First-principles data

Calculations on BiSAt (P2$_1$/m, #11) (+3% uniaxial strain parallel to [100]) with DFT (LDA) (remark: without LO-TO splitting) yield a highest phonon wavenumber at q = 0 (without LO–TO splitting) of 248 cm^-1. Calculations on MoRu (Pmmn) with SG4 yield a heat of formation of 0.12 eV atom⁻¹. With r2SCAN+rVV10, we obtain for the Fe-Pt-Cu compound FePtCu$_2$ (P4mm, #99) a total magnetic moment per atom of 0.83 μB/atom. With DFT-HSE06, we obtain for Ga$_2$In$_5$P$_5$As$_2$ (R3m, #160) ((0001) biaxial strain, ε = -1.5%) a calculated bandgap of 0.95 eV. Calculations on LaInO3 (P21/m) with DFT (LDA) yield an atomic volume of 15.6 A^3/atom. In the lab, LaInO3 (Pnma) shows a volume of 13.97 Å³/atom (295 K, diffraction). With BEEF-vdW, we obtain for MgRbAsBr$_3$Cl$_3$ (P1, #1) an average electron effective mass of 1.28 m_0. With TPSSh, we obtain for LaScO2S (P4mm) a calculated bandgap of 4.11 eV. With GAM, we obtain for Ga$_3$CuAs$_2$Te$_2$ (P$\bar{4}$m2, #115) a lowest optical phonon frequency at Γ (imaginary shown as negative) of 44.47 cm^-1. With DFT-PBEsol, we obtain for InBPAs (Pmm2, #25) a K$_0$ of 90 GPa. Calculations on BeAg2IBr3 (Cm) with GFN1-xTB (tight binding) yield an atomic volume of 32.1 A^3/atom. With r2SCAN+D3(BJ)-ATM, we obtain for sodium lithium indium bromide (Na$_2$LiInBr$_6$) (R3, #146) a mean high-frequency relative permittivity of 3.065, a long-wavelength refractive index n$_∞$ averaged over polarisation directions of 1.751 and a Δn (n$_e$ − n$_o$) of -0.074. With DFT-r2SCAN, we obtain for SrZrF6 (Fm-3m) a mass density of 2.793 g/cm3, an average distance from each atom to its closest neighbor of 2.066 Å, a cell parameter a of 8.864 Å and a mean distance d$_{avg}$ of the 6 nearest atoms from the Zr site of 2.016 Å. With DFT (LDA), we obtain for strontium zinc oxide (Sr$_2$ZnO$_3$) (Immm, #71) (remark: doubtful) a hole effective mass m$_h$* harmonically averaged over directions of 1.329 m_0. With PBEsol+D3(BJ), we obtain for rock salt CdS (Fm$\bar{3}$m, #225) (+1.5% uniaxial strain parallel to [001]) a strain energy E$_s$ of 1.606 meV per atom and a uniaxial stress (tension positive) of 1.872 GPa. Calculations on strontium lithium arsenide (SrLiAs) (P6$_3$/mmc, #194) with DFT-HSE06 yield a Debye temperature from elastic wave velocities of 343.8 K. Calculations on PdRb$_2$F$_3$Br (Amm2, #38) with DFT-HSE06 yield a heat of formation of -2.08 eV atom⁻¹. Calculations on BiCd$_2$Ba$_4$AsSb$_2$ (Pm, #6) with r2SCAN+rVV10+SOC yield a calculated bandgap of 0.40 eV. Calculations on CaF2-type CoSi$_2$ (strained +6.75% in shear between [110] and [001]) with HSE03 yield an electronic DOS in a window of about ±0.2 eV centered on the Fermi energy of 0.282 states/eV per atom, a mean magnitude of the group velocity on the Fermi surface of 8.827 10⁵ m/s, a strain energy E$_s$ of 17.13 meV per atom and a shearing stress (τ) of 6.144 GPa. With SCAN+rVV10, we obtain for GdScO2 (R-3m) (at 8 GPa) a total magnetic moment per atom of 1.75 μB/atom. With DFT-r2SCAN, we obtain for lithium aluminum sulfide (LiAlS$_2$) (P$\bar{3}$m1, #164) an average electron effective mass of 0.44 m_0. With PET-MAD-S 1.6+D3(BJ) (machine-learned potential), we obtain for xenotime-type LuPO$_4$ (at p = 16 GPa) an atomic volume of 10.4 A^3/atom. Experimentally, LuPO4 (I41/amd) at ambient pressure has a volume of 11.45 Å³/atom (diffraction). Calculations on Bi$_2$Sb$_2$S$_3$ (R$\bar{3}$m, #166) with r2SCAN+D3(BJ) yield a heat of formation of -0.34 eV atom⁻¹. Calculations on KNaTiWN4 (I-4) with DFT (LDA) (remark: doubtful: it includes the strain energy of another functional's geometry) yield a heat of formation of -1.01 eV atom⁻¹. Calculations on Sn$_3$Ge$_2$C (I$\bar{4}$m2, #119) with DFT-PBEsol yield an electronic DOS in a window of about ±0.2 eV centered on the Fermi energy of 0.169 states/eV per atom, a Hill-averaged shear modulus G$_H$ of 33.28 GPa, a Hill Young's modulus E$_H$ of 85.74 GPa, an elastic tensor component C$_{11}$ of 110.6 GPa, an elastic tensor component C$_{12}$ of 43.47 GPa and an elastic tensor component C$_{13}$ of 49.57 GPa. With DFT-r2SCAN, we obtain for LaTeO$_3$F (P$\bar{1}$, #2) a calculated minimum direct band gap of 4.281 eV. Calculations on TaRuC (P-62m) with DFT-PBEsol yield a lowest optical phonon frequency at Γ (imaginary shown as negative) of 109.1 cm^-1. With DFT-HSE06, we obtain for ordered GaP$_{0.2}$As$_{0.2}$Sb$_{0.6}$ (R3m, #160) (using the Al$_5$PAsSb$_3$ cell parameters) a calculated bandgap of 0.00 eV. Calculations on silver titanium chloride (Ag$_2$TiCl$_6$) (R$\bar{3}$, #148) (using the Ag$_2$ZrCl$_6$ cell parameters) with DFT-PBEsol yield a calculated minimum direct band gap of 1.378 eV. Calculations on vanadium gallium oxide (V$_3$GaO$_8$) (Cm, #8) (-1.2% uniaxial strain parallel to [010]) with r2SCAN+D3(BJ) yield a max. atomic spin moment m$_s$ of 0.759 μB, a strain energy E$_s$ of 1.220 meV per atom and a uniaxial stress (tension positive) of -2.952 GPa. With DFT-PBEsol, we obtain for In$_3$NP$_2$ (P6$_3$mc, #186) a heat of formation of 0.02 eV atom⁻¹. With DFT-HSE06, we obtain for the W-Ru-Ir compound WRuIr$_2$ (Ama2, #40) (remark: doubtful: it includes the strain energy of another functional's geometry) a heat of formation of -0.41 eV atom⁻¹. With DFT-PBEsol, we obtain for Bi$_2$O$_2$Se (I4/mmm, #139) an atomic volume of 18.2 A^3/atom. As measured, it has a volume of 18.49 Å³/atom (diffraction).